First-principles data

* K2CePd3S6 (Fmmm): r2SCAN+rVV10 average volume per atom 23.6 Å³ per atom
* PrCuSn (P6_3/mmc): r2SCAN meta-GGA average volume per atom 24.2 Å³ per atom
* NbV5Sn2 (P-4m2): r2SCAN meta-GGA average volume per atom 16.2 Å³ per atom
* NiIr4In5 (P4/mmm): r2SCAN meta-GGA average volume per atom 16.4 Å³ per atom
* Sc5Zn2Te (I4/mcm): r2SCAN meta-GGA average volume per atom 21.2 Å³ per atom
* Dy(IO3)3 (P21/c): r2SCAN meta-GGA average volume per atom 15.3 Å³ per atom
* HfAu4Ga (Cmmm): r2SCAN meta-GGA average volume per atom 17.6 Å³ per atom
* ZrV2P (Cmcm): r2SCAN meta-GGA average volume per atom 15.2 Å³ per atom
* Ru2Rh9Pt (P4/mmm): r2SCAN meta-GGA average volume per atom 13.8 Å³ per atom
* Tl2HgMnBr6 (P-1): r2SCAN+U+rVV10 average volume per atom 30.6 Å³ per atom
* C14H14Br4Hg2S2 (C2/c): r2SCAN+rVV10 average volume per atom 13.3 Å³ per atom
* Li2PbPuS4 (P2/m): r2SCAN meta-GGA average volume per atom 21.8 Å³ per atom
* Ca2ZnMoO6 (P21/c): r2SCAN meta-GGA average volume per atom 11.6 Å³ per atom
* KSnF3 (P-1): r2SCAN meta-GGA average volume per atom 18.6 Å³ per atom [measured: volume 19.00 Å³/atom (293 K, diffraction)]
* Ca2CoB10 (Pbam): r2SCAN meta-GGA average volume per atom 10.0 Å³ per atom
* Nb5V2Mo5 (C2/m): r2SCAN meta-GGA average volume per atom 16.1 Å³ per atom
* ZnAl3 (Pm-3m): r2SCAN meta-GGA average volume per atom 15.7 Å³ per atom
* K2CdCl3F (Immm): r2SCAN+rVV10 average volume per atom 25.4 Å³ per atom
* Mn2TiSnO6 (R3): r2SCAN+U average volume per atom 11.2 Å³ per atom
* Zr2NiIr (Amm2): r2SCAN meta-GGA average volume per atom 17.6 Å³ per atom
* Al2S3 (Fddd): r2SCAN meta-GGA average volume per atom 17.9 Å³ per atom
* KNa2Tl3Br6 (C2/m): r2SCAN+rVV10 average volume per atom 32.2 Å³ per atom
* Li3HoEr2Se6 (C2/m): r2SCAN meta-GGA average volume per atom 22.7 Å³ per atom
* La4O2Se3 (C2/m): r2SCAN meta-GGA average volume per atom 24.0 Å³ per atom
* BaBe2Ge2O7 (Pmn2_1): r2SCAN meta-GGA average volume per atom 11.8 Å³ per atom
* ordered Ba0.05Sr0.95 (P4/mmm): r2SCAN meta-GGA average volume per atom 57.8 Å³ per atom
* CaCu5Al2 (Immm): r2SCAN meta-GGA average volume per atom 15.6 Å³ per atom
* Pt8Te (I4/mmm): r2SCAN meta-GGA average volume per atom 16.0 Å³ per atom
* KRhTe2 (R-3m): r2SCAN+rVV10 average volume per atom 27.6 Å³ per atom
* Na4Sc3NpSe8 (R-3m): r2SCAN meta-GGA average volume per atom 24.1 Å³ per atom
* Tl3Mg2PaSe6 (C2/m): r2SCAN+rVV10 average volume per atom 26.7 Å³ per atom
* SrNiGa3 (I4mm): r2SCAN meta-GGA average volume per atom 19.1 Å³ per atom